DFT results

- cubic cesium lead tribromide [Pm3̄m, No. 221], -4.5% [001] uniaxial strain, lateral dimensions fixed: PBEsol mean distance to the nearest neighbour 3.105 Å, shortest distance from Cs to its first shell of neighbours 4.056 Å, longest distance from Cs to its first shell of neighbours 4.148 Å
- ZrPd [P4/nmm]: r2SCAN density of states within about 0.2 eV of the Fermi level 0.767 states/eV per atom, mean Fermi velocity 2.952 10⁵ m/s, shear modulus (Hill average) 48.90 GPa, Young's modulus (Hill average) 130.4 GPa, elastic constant C11 165.8 GPa, elastic constant C12 121.0 GPa
- diplatinum silicide (Pt₂Si) [I4/mmm, No. 139]: rSCAN calculated band gap 0.00 eV
- Zr₂GeC MAX phase, (0001) plane strained biaxially by +2.25%: HSE06 density of states within about 0.2 eV of the Fermi level 0.309 states/eV per atom, energy relative to the unstrained cell 15.00 meV/atom, mean in-plane stress, positive in tension 6.255 GPa
- C₁₂H₁₄N₄O₂ [P2₁/c, No. 14], at a pressure of 4.5 GPa: HSE06+D3 lattice constant a 7.920 Å, lattice constant b 7.813 Å, lattice constant c 8.832 Å, density 1.734 g/cm³, mean distance to the nearest neighbour 1.147 Å, shortest distance from C to its first shell of neighbours 1.075 Å [experiment: C12H14N4O2 (P21/c): a = 8.165, b = 8.7 Å (288 K, X-ray diffraction, on the paper's own axes)]
- chromium(VI) oxide (CrO₃) [Pm3̄m, No. 221]: LDA+SOC (remark: not the ground state) density of states within about 0.2 eV of the Fermi level 1.697 states/eV per atom, largest spin moment on one atom 0.003 μB
- WTaSiGe3 [C2]: r2SCAN energy of formation 0.01 eV per atom
- ordered Ga₀.₅In₀.₅P₀.₅As₀.₅ [Pmm2, No. 25], at a pressure of 0.5 GPa: QSGW calculated band gap 1.51 eV
- C₆H₁₀Cl₄N₄Sn [P1̄, No. 2], at a pressure of 2 GPa: r2SCAN+D3(BJ)-ATM volume 11.9 Å³ per atom
- mercury(II) molybdate (HgMoO₄) [C2/c, No. 15]: vdW-DF hole mass (harmonic mean over directions) 1.377 m_e
- La₂AlSi₂ [Immm, No. 71]: GAM density of states within about 0.2 eV of the Fermi level 0.642 states/eV per atom
- tin carbide (SnC) [P6̄m2, No. 187]: WC (remark: doubtful: it includes the strain energy of another functional's geometry) energy relative to the R3m structure 793.8 meV/atom
- LaPdAl [P6̄m2, No. 187]: r2SCAN volume 23.7 Å³ per atom
- C₃H₅As₃O₈ [Cmc2₁, No. 36]: HSE06+D3(BJ) calculated smallest direct gap 3.958 eV, hole mass (harmonic mean over directions) 2.011 m_e
- Co₃Al₄ [I4/mmm, No. 139]: HSE06 net moment 0.55 μB per atom
- MgNdNi2P2 [P-3m1]: r2SCAN (remark: doubtful: it relaxed to a cell whose proportions differ from the given one's by over 8%) elastic constant C13 65.26 GPa, elastic constant C33 92.91 GPa, elastic constant C44 48.61 GPa, largest spin moment on one atom 3.078 μB, Poisson's ratio (Hill average) 0.284, longitudinal speed of sound in a polycrystal 5.305 km/s
- Co₃Pd [Imm2, No. 44]: r2SCAN density of states within about 0.2 eV of the Fermi level 0.802 states/eV per atom, mean Fermi velocity 3.672 10⁵ m/s, spin polarisation near the Fermi level -69.81 %, largest spin moment on one atom 1.942 μB
- Cd2SnMgO4 [Imm2]: MACE-MPA-0 (machine-learned potential) volume 18.2 Å³ per atom
- Ti₃V₃C₄ [P3m1, No. 156]: r2SCAN volume 11.4 Å³ per atom
- Mg₂PdAl [P4/mmm, No. 123], [100] axis strained uniaxially by -3.6%: EAM (force field) energy relative to the unstrained cell 0.341 meV/atom, uniaxial stress, positive in tension -0.144 GPa
- SrCuMnGe₂ [I4̄m2, No. 119]: r2SCAN energy of formation -0.46 eV per atom
- TiNbCo₂Cu [Pmc2₁, No. 26]: r2SCAN+rVV10 density of states within about 0.4 eV of the Fermi level 0.775 states/eV per atom
- BaSrCuP₂ [Cmc2₁, No. 36], (001) plane strained biaxially by +1%: r2SCAN-L calculated band gap 0.00 eV
- ordered LiIn₀.₅Al₀.₅Se₀.₇₅S₁.₂₅ [P1, No. 1], (100) plane strained biaxially by +1%: PBEsol mean electron mass 0.31 electron masses
- tantalum phosphide (TaP) [Cmcm, No. 63]: PBEsol (remark: doubtful: two programs disagree under PBEsol) extinction coefficient at 589 nm 3.166
- Cr₂GaN [R3m, No. 160], AFM stacking of FM (112̄0) layers: SOGGA density of states within about 0.4 eV of the Fermi level 0.838 states/eV per atom, largest spin moment on one atom 1.313 μB, energy relative to the ferromagnetic start -20.73 meV per Cr atom [experiment: Cr2GaN (P63/mmc): ordered moment = 1.56 μB (for Cr, 6 K, neutron powder diffraction)]
- Ag₄Au₅Mn [P2/m, No. 10]: PET-OMat-S (machine-learned potential) (remark: not the ground state) bulk modulus 107 GPa
- Sr₂AsCl [R3̄m, No. 166]: LDA hole mass (harmonic mean over directions) 0.549 m_e, shear modulus (Hill average) 22.88 GPa, Young's modulus (Hill average) 57.42 GPa, elastic constant C11 77.18 GPa, elastic constant C12 24.36 GPa
- TaNb₂SiC₄ [P3m1, No. 156], P3m1 site ordering, fraction of unlike pairs = 30%: BEEF-vdW (remark: doubtful: it includes the strain energy of another functional's geometry) energy relative to the P3m1 order with 40% unlike pairs -4.687 meV/atom
- C7H5P [Pc]: rVV10 bulk modulus 9 GPa
- B2 RhTi [Pm-3m]: HSE06 calculated band gap 0.00 eV [experiment: RhTi (phase not stated): band gap = 0 eV (a metal, no gap)]
- PdNi5Te6Se2 [R3m], at 2 GPa: PBEsol density of states within about 0.4 eV of the Fermi level 0.586 states/eV per atom